DFT-r2SCAN run on tetragonal PbSr3Se4 in P4/mmm, +1% equibiaxial strain in (001), other strain components zero finished: average nearest-neighbor distance ⟨d_NN⟩ = 3.121 Å, minimum distance from Sr to its nearest neighbors = 3.105 Å, longest Sr bond length in the first coordination shell = 3.157 Å
r2SCAN+D3(BJ) run on tetragonal bismuth tantalate in I4_1/a finished: calculated VBM–CBM gap = 3.8 eV; vs measured: BiTaO4 (P-1): band gap = 3.06 eV (powder, UV-vis diffuse reflectance)
HSEsol run on rhombohedral PtNa2I6 in R-3, ε = +3% along [11-20], all other strain components zero finished: calculated minimum direct energy gap = 2.003 eV
evGW@r2SCAN run on tetragonal strontium selenate in I4_1/amd finished: calculated minimum direct energy gap = 8.101 eV
HSE03 run on orthorhombic Ta4Ti4SiGe3 in Amm2, fixed Zr4Ta4SiGe3 cell finished: DOS within ~0.4 eV of E_F = 0.505 states/eV per atom
HLE16 run on chalcopyrite zinc germanium phosphide finished: calculated VBM–CBM gap = 1.8 eV; vs measured: band gap = 2.2 eV (chalcopyrite, 298 K)
r2SCAN+rVV10 run on In2AlBAs4 in Amm2, +2.25% biaxial strain in the (001) plane finished: cell volume per atom = 23 Å3/atom
DFT-HSE06 run on Ba3In2As3P in C2, at 1 GPa finished: cell volume per atom = 31 Å3/atom
DFT-HSE06 run on tetragonal AlMg2NaS4 in I-42m, +2.4% equibiaxial strain in (100), other strain components zero finished: calculated minimum direct energy gap = 4.309 eV
DFT-PBEsol run on monoclinic In2Li2Se3Te in C2, fixed Li2Ga2Se3Te cell finished: lowest optical phonon frequency at Γ (imaginary shown as negative) = 38.91 cm^-1, orientationally averaged electronic relative permittivity ε_r,∞ = 6.767, mean long-wavelength refractive index = 2.601
SOGGA run on Al2TeSe4 in I4/m finished: cell volume per atom = 24 Å3/atom
DFT-r2SCAN run on tetragonal ZnTi2Hf in P4/mmm finished: 300 K lattice-scattering resistivity in the basal plane = 37.87 μΩ-cm, c-axis electron-phonon resistivity at 300 K = 98.10 μΩ-cm, electron-phonon coupling constant λ = 0.532, 300 K electron mean free path = 2.554 nm
HSE12 run on tetragonal HgRb2F5 in P4/mmm finished: calculated VBM–CBM gap = 0.0 eV
DFT-r2SCAN run on monoclinic Al2Sr3As3P in C2, +2.4% uniaxial strain parallel to [100] finished: calculated VBM–CBM gap = 1.5 eV
r2SCAN+rVV10 run on orthorhombic NiCoGe2 in Pmc2_1 finished: DOS within ~0.2 eV of E_F = 0.287 states/eV per atom
rSCAN run on InGa2P2As in I-4m2, at 1.5 GPa finished: calculated VBM–CBM gap = 1.3 eV
DFT-r2SCAN run on Na2AgInSe2 in P-6m2 finished: ΔH_f = -0.6 eV per atom
DFT (LDA) run on chalcopyrite CdGeP2 in I-42d, +1% biaxial strain in the (001) plane, other dimensions held finished: E_strain = 2.136 meV/atom, avg. in-plane stress (+ = tension) = 1.681 GPa
rVV10 run on rhombohedral Pt3TeSe5 in R3 finished: DOS within ~0.4 eV of E_F = 0.318 states/eV per atom, polycrystalline shear modulus in the Voigt-Reuss-Hill approximation = 29.68 GPa, Young's modulus E in the Hill approximation = 75.15 GPa, highest Γ-point phonon frequency of the simulation cell = 197.1 cm^-1, alloy formation enthalpy from the P-3m1 parent compounds PtSe2 and PtTe2 = 7.785 meV/atom, Poisson's ratio ν_H in the Hill approximation = 0.266
DFT-r2SCAN run on Mg2Si2P3As in C2 finished: CBM effective mass = 0.35 m₀
SCAN run on CrFeB2 in Amm2 finished: magnetic moment = 0.7 μB/atom
PET-OMAD-S (machine-learned potential) run on cubic La3MgO in Pm-3m finished: v_L (polycrystal) = 3.638 km/s, S-wave velocity of the polycrystalline material = 1.706 km/s, Θ_D (elastic) = 192.0 K
GFN1-xTB (tight binding) run on trigonal MoTi2S5Se in P3m1 (remark: doubtful: it relaxed to a cell whose proportions differ from the given one's by over 8%) finished: compression modulus = 43 GPa
mTASK run on orthorhombic ordered Hg0.5Cd0.5Te in Pmc2_1 finished: calculated VBM–CBM gap = 0.8 eV